{"formula": "SnSi₆Ge₇", "sg": "R3m, rhombohedral", "case": "-1% uniaxial strain along [0001]", "xc": "GFN1-xTB (tight binding)", "V/N [Å^3/atom]": 23.6}
{"formula": "Mg₃ZnN", "sg": "Pm3̄m, cubic", "xc": "PET-OMat-S (machine-learned potential)", "V/N [Å^3/atom]": 15.7}
{"formula": "MgVAsO6", "sg": "Cm", "case": "+0.75% uniaxial strain along [001]", "xc": "GGA-PBEsol", "remark": "doubtful", "harmonic mean of the directional hole effective masses [m_0]": 5.160}
{"formula": "Zn₂SiGeP₄", "sg": "Pc, monoclinic", "xc": "GGA-PBEsol", "enthalpy of formation [eV/atom]": -0.25}
{"formula": "gallium oxide", "sg": "P3̄m1, trigonal", "xc": "GGA-PBE", "VRH shear modulus G [GPa]": 14.39, "VRH-averaged elastic modulus E [GPa]": 39.51, "C11 [GPa]": 226.8, "C12 [GPa]": 187.7, "C13 [GPa]": 7.16, "measured": "Ga2O3 (β, C2/m): shear modulus = 88 GPa (Voigt average from measured single-crystal stiffnesses), Young's modulus = 228 GPa (single crystal)"}
{"formula": "Pd₅CoSi₂Ge", "sg": "Amm2, orthorhombic", "case": "-3% uniaxial strain along [100]", "xc": "GGA-PBEsol", "V/N [Å^3/atom]": 13.6}
{"formula": "PtAu", "sg": "P-6m2", "case": "+0.75% biaxial strain in the (0001) plane", "xc": "GGA-PBEsol", "average band velocity magnitude at E_F [10⁵ m/s]": 6.889, "E_strain [meV per atom]": 1.911, "average in-plane stress (tensile positive) [GPa]": 2.695}
{"formula": "PtNi₇Si₄", "sg": "P3̄m1, trigonal", "case": "at 5 GPa", "xc": "GGA-PBE", "V/N [Å^3/atom]": 11.2}
{"formula": "Mg₃H₄Se₅", "sg": "P3̄m1, trigonal", "xc": "PBE+D3(BJ)", "calculated band gap [eV]": 2.47}
{"formula": "2H-PbI2", "sg": "P-3m1", "xc": "PBE+D3(BJ)", "electron effective mass m* [m_0]": 0.32}
{"formula": "ReMoO₆", "sg": "P4/mmm, tetragonal", "xc": "PET-MAD-S 1.6 (machine-learned potential)", "remark": "without LO-TO splitting", "highest optical phonon frequency at Γ [cm^-1]": 810}
{"formula": "InSc₄N₅", "sg": "R3̄m, rhombohedral", "xc": "revTPSS", "remark": "doubtful: it includes the strain energy of another functional's geometry", "enthalpy of formation [eV/atom]": -1.54}
{"formula": "In₃Al₅N₈", "sg": "P3m1, trigonal", "xc": "PBE0@PBE", "calculated minimum vertical band gap [eV]": 2.123}
{"formula": "BaCo2As2O8", "sg": "R-3", "xc": "PBE+U", "lattice parameter a [Å]": 5.059, "lattice parameter c [Å]": 24.10, "measured": "a = 5.007, c = 23.491 Å (293 K, diffraction)"}
{"formula": "CsYO₂", "sg": "P4mm, tetragonal", "xc": "MACE-MPA-0 (machine-learned potential)", "lowest zone-center optical phonon frequency (negative if imaginary) [cm^-1]": -55.42}
{"formula": "BaSnS₂", "sg": "R3̄m, rhombohedral", "xc": "r²SCAN", "remark": "doubtful", "harmonic mean of the directional hole effective masses [m_0]": 0.576}